DFT results

We ran r²SCAN+D3 on TeSe2 (space group P21212) and found that its calculated electronic band gap is 1.0 eV. We ran PBE on NbBeB (space group P63/mmc) and found that its calculated electronic band gap is 0.0 eV. We ran GW (G₀W₀@HSE06) on Ba2MgH6 (space group P-3m1) (start: HSE06) and found that its calculated electronic band gap is 5.1 eV. When Ba2InBS5 (space group Cm) is calculated with r2SCAN, the calculated electronic band gap is 2.5 eV. When AgCuSiS3 (space group Cc) is calculated with r²SCANh, the calculated electronic band gap is 2.5 eV. We ran r2SCAN on CuCl2 (space group I-42d) and found that its calculated electronic band gap is 0.8 eV. When Mg2TaN3 (space group C2/c) is calculated with HSE06, the calculated electronic band gap is 1.6 eV. We ran DD-r²SCANH with spin-orbit coupling on beta2-Na2ThF6 and found that its calculated electronic band gap is 12.3 eV. When KCu3As2 (space group R-3m) is calculated with HSE06+D3, the calculated electronic band gap is 0.0 eV. When NbSeCl3 (space group P2/c) is calculated with HSE06, the calculated electronic band gap is 1.8 eV. When CaMnO3 (calcium manganite) (space group R-3c) is calculated with HSE06, the calculated electronic band gap is 2.5 eV. When CaMnO3 (Pnma) is measured, the optical gap is 1.55 eV (at room temperature, from the onset of optical conductivity). We ran PBE on Ca3BN3 (space group P4/mmm) and found that its calculated electronic band gap is 0.6 eV.